{"compound": "Cu2InAlO4", "space_group": "P2/m", "method": "GGA-PBEsol", "bulk modulus [GPa]": 155}
{"compound": "HfTiO4", "space_group": "P-3m1", "method": "r²SCAN", "calculated min. direct gap [eV]": 4.012}
{"compound": "CaPbF4", "space_group": "P4/nmm", "method": "rev-vdW-DF2", "V/N [Å^3/atom]": 16}
{"compound": "CdZnO2", "space_group": "Pmc2_1", "method": "GGA-PBE", "remark": "doubtful: the gap is so narrow that the bands may be crossed or inverted", "calculated energy gap [eV]": 0.1}
{"compound": "Sr2ZrSnO6", "space_group": "I4/m", "system": "under 6 GPa", "method": "r²SCAN", "remark": "doubtful", "hole conductivity effective mass (directional harmonic mean) [m_e]": 2.367}
{"compound": "Cu2Ga2S3Se", "space_group": "C2", "method": "GGA-PBEsol", "unit cell dimension a [Å]": 11.95, "b-axis lattice constant [Å]": 5.370, "cell length c [Å]": 5.385, "mass density [g/cc]": 4.745, "mean nearest-neighbor separation [Å]": 2.298, "conventional unit-cell parameter β [degrees]": 116.6}
{"compound": "B1 SrO", "system": "under 20 GPa", "method": "PBE+D3", "remark": "doubtful; without LO-TO splitting", "highest phonon wavenumber at q = 0 (without LO–TO splitting) [cm^-1]": 294, "measured": "SrO (Fm-3m) at ambient pressure: highest zone-centre phonon 227 cm⁻¹ (infrared dielectric response)"}
{"compound": "ZrPCl", "space_group": "P3m1", "system": "under biaxial strain of +2.4% in the (0001) plane", "method": "PBE+D3(BJ)", "V/N [Å^3/atom]": 24}
{"compound": "Sc2Ge2Te5", "space_group": "P-3m1", "system": "P-3m1 order with 43% unlike pairs", "method": "rev-vdW-DF2", "total energy minus that of the P-3m1 configuration in which 29% of pairs are unlike [meV per atom]": 9.189}
{"compound": "Pt3NiO4", "space_group": "R-3", "method": "r²SCAN", "largest local spin magnetic moment μ_spin [μ_B]": 1.590}
{"compound": "ZrWSi4", "space_group": "C2/m", "method": "WC", "DOS within ~0.2 eV of E_F [states/eV per atom]": 0.313}
{"compound": "RbAu", "space_group": "Pm-3m", "method": "r²SCAN", "V/N [Å^3/atom]": 34, "measured": "volume 34.41 Å³/atom (293 K, diffraction)"}
{"compound": "Na2BiSbO4", "space_group": "C2", "system": "C2 order with 67% unlike pairs", "method": "MACE-MPA-0+D3(BJ) (machine-learned potential)", "total energy minus that of the C2 configuration in which 100% of pairs are unlike [meV per atom]": 3.916}
{"compound": "Ba2TiSnO6", "space_group": "P4/mmm", "method": "BLYP", "V/N [Å^3/atom]": 15}
{"compound": "In5AlP6", "space_group": "P-4m2", "system": "uniaxial [001] strain of -2.4%", "method": "MACE-MPA-0 (machine-learned potential)", "ΔE vs. the undeformed cell [meV per atom]": 2.345, "axial stress under uniaxial loading (tensile positive) [GPa]": -1.187}
{"compound": "ScZr3Si4", "space_group": "Imm2", "method": "LDA", "DOS within ~0.2 eV of E_F [states/eV per atom]": 0.452}
{"compound": "GaTaO4", "space_group": "P3_121", "method": "LDA", "mass density [g/cc]": 5.148, "mean nearest-neighbor separation [Å]": 1.816, "unit cell dimension a [Å]": 5.434, "cell length c [Å]": 11.91, "average distance from the Ta site to its 4 nearest neighbors [Å]": 1.843}
{"compound": "LiNbO3", "space_group": "C2/m", "method": "LDA", "calculated energy gap [eV]": 3.5, "measured": "LiNbO3 (R3c): optical gap 3.8 eV (single crystal, approximate, absorption edge at 330 nm)"}
{"compound": "PrOCl", "space_group": "P4/nmm", "method": "SevenNet-0 (machine-learned potential)", "V/N [Å^3/atom]": 19, "measured": "volume 18.63 Å³/atom (diffraction)"}
{"compound": "LiInPI", "space_group": "R3m", "method": "GGA-PBEsol", "mass density [g/cc]": 4.763, "mean nearest-neighbor separation [Å]": 2.699, "unit cell dimension a [Å]": 4.058, "cell length c [Å]": 20.51, "average distance from the Li site to its 6 nearest neighbors [Å]": 2.894}
{"compound": "BP", "space_group": "P-6m2", "method": "LDA", "bulk modulus [GPa]": 75, "measured": "BP (zincblende, F-43m): bulk modulus 170 GPa"}
{"compound": "Ge2SSe", "space_group": "P2_1/m", "method": "LDA", "calculated min. direct gap [eV]": 0.923, "measured": "Ge2SSe (alloy, Pnma): smallest direct gap 1.38 eV (polarised absorption and photoreflectance)"}
{"compound": "Zr3CN2", "space_group": "Immm", "method": "GGA-PBEsol", "unit cell dimension a [Å]": 3.244, "b-axis lattice constant [Å]": 4.581, "cell length c [Å]": 9.736, "mass density [g/cc]": 7.201, "mean nearest-neighbor separation [Å]": 2.285, "shortest center-to-vertex distance in the N coordination polyhedron [Å]": 2.286}
{"compound": "TaTiRu2", "space_group": "P4/mmm", "method": "MACE-MPA-0 (machine-learned potential)", "formation energy [eV atom⁻¹]": -0.6}
{"compound": "Ga3Al5As8", "space_group": "P3m1", "method": "LDA", "hole conductivity effective mass (directional harmonic mean) [m_e]": 0.199}
{"compound": "GaB2P3", "space_group": "Cmc2_1", "system": "under biaxial strain of -1.2% in the (100) plane", "method": "GLLB-SC", "calculated min. direct gap [eV]": 0.675}
{"compound": "B2 CaCd", "space_group": "Pm-3m", "method": "PW91", "DOS within ~0.2 eV of E_F [states/eV per atom]": 0.672}
{"compound": "TaSiC2", "space_group": "P3m1", "method": "GGA-PBEsol", "DOS within ~0.2 eV of E_F [states/eV per atom]": 0.219}
{"compound": "SnMgSeTe", "space_group": "P3m1", "system": "using the PbMgSeTe cell parameters", "method": "PBE0@PBE", "calculated min. direct gap [eV]": 2.562}
{"compound": "Cd2PI", "space_group": "R3m", "system": "-1.5% biaxial strain in the (0001) plane, other dimensions held", "method": "PBE+D3(BJ)", "mean nearest-neighbor separation [Å]": 2.589, "shortest center-to-vertex distance in the Cd coordination polyhedron [Å]": 2.448, "largest Cd–ligand distance in the first coordination shell [Å]": 2.489}
{"compound": "Li3SrAlTe4", "space_group": "P-43m", "system": "+2% (001) biaxial strain, out-of-plane dimension fixed", "method": "LDA", "calculated energy gap [eV]": 1.3}
{"compound": "WMoSe4", "space_group": "P-6m2", "method": "GW (G0W0 from PBE)", "calculated energy gap [eV]": 1.3, "measured": "Mo0.5W0.5Se2 (monolayer, P63/mmc): optical gap 1.57 eV (monolayer, 300 K, photoluminescence)"}